Sb₂O₅ (space group C2/c, No. 15)
functional: HSE
calculated bandgap energy: 2.44 eV
experimental value: Sb2O5 (phase not stated): band gap 3.0 eV (anodic passive film on the metal)

thorium nitride Th₃N₄ (space group R3̄m, No. 166)
functional: HSE06, corrected for spin-orbit coupling
calculated bandgap energy: 2.27 eV
experimental value: band gap 1.7 eV

montebrasite (LiAl(PO₄)(OH))
functional: HSE06+D3
calculated bandgap energy: 8.15 eV

ZrSeS (space group P3m1, No. 156), on the r2SCAN+rVV10 structure
functional: an optimally tuned hybrid with spin-orbit coupling
calculated bandgap energy: 1.34 eV
experimental value: ZrSeS (P-3m1): band gap 1.46 eV (single crystal, n-type, approximate)

BiCuOSe (space group P4/nmm), on the r2SCAN structure
functional: r2SCAN's gap plus its shift to 300 K, by r2SCAN's harmonic phonons, and in part a learned potential's expansion of a structure that it relaxed and DFT didn't
calculated bandgap energy: 0.40 eV
experimental value: band gap 0.84 eV (tetragonal ZrSiCuAs-type, powder, UV-Vis-NIR diffuse reflectance)

gallium bromide GaBr₃ (space group P2₁/c, No. 14)
functional: r2SCAN0
calculated bandgap energy: 5.74 eV

rubidium calcium fluoride RbCaF₃ (space group Pm3̄m, No. 221)
functional: PBE0
calculated bandgap energy: 9.35 eV
experimental value: band gap 10.8 eV (perovskite, impurity luminescence excitation spectrum)

cassiterite (SnO₂), on the r2SCAN structure
functional: G₀W₀@r2SCAN, plus r2SCAN's shift by spin-orbit coupling
calculated bandgap energy: 3.31 eV
experimental value: band gap 3.7 eV (rutile, 0 K)

3R-CuFeO₂
functional: revPBE+D3
calculated bandgap energy: 0.21 eV
experimental value: band gap 1.5 eV (delafossite)

HgCdSBr (space group Cmmm, No. 65)
functional: SCAN
calculated bandgap energy: 0.00 eV
experimental value: HgCdSBr (orthorhombic): band gap 2.41 eV

pyrite FeS₂
functional: HSE
calculated bandgap energy: 2.71 eV

zinc indium sulfide Zn₂In₂S₅ (space group R3m, No. 160), on the r2SCAN+rVV10 structure
functional: an optimally tuned hybrid with spin-orbit coupling
calculated bandgap energy: 1.19 eV
experimental value: band gap 2.5 eV (IIIa, 300 K, direct, E perpendicular to c, reflection)

thorium oxide ThO₂ (space group Fm3̄m, No. 225), on the r2SCAN structure
functional: HISS
calculated bandgap energy: 6.88 eV
experimental value: band gap 5.4 eV (fluorite (cubic), single crystal, spectroscopic ellipsometry)

PbCl2-type SnCl₂, on the r2SCAN+rVV10 structure
functional: r2SCAN0
calculated bandgap energy: 4.85 eV
experimental value: band gap 3.9 eV

europium tungsten oxide EuWO₄ (space group I4₁/a, No. 88)
functional: HSE06+D3
remark: D3 may have made this false
calculated bandgap energy: 1.99 eV

monoclinic TlGaSe2 (space group C2/c), on the r2SCAN+rVV10 structure
functional: G₀W₀@r2SCAN
calculated bandgap energy: 2.29 eV
experimental value: band gap 1.95 eV (monoclinic, indirect)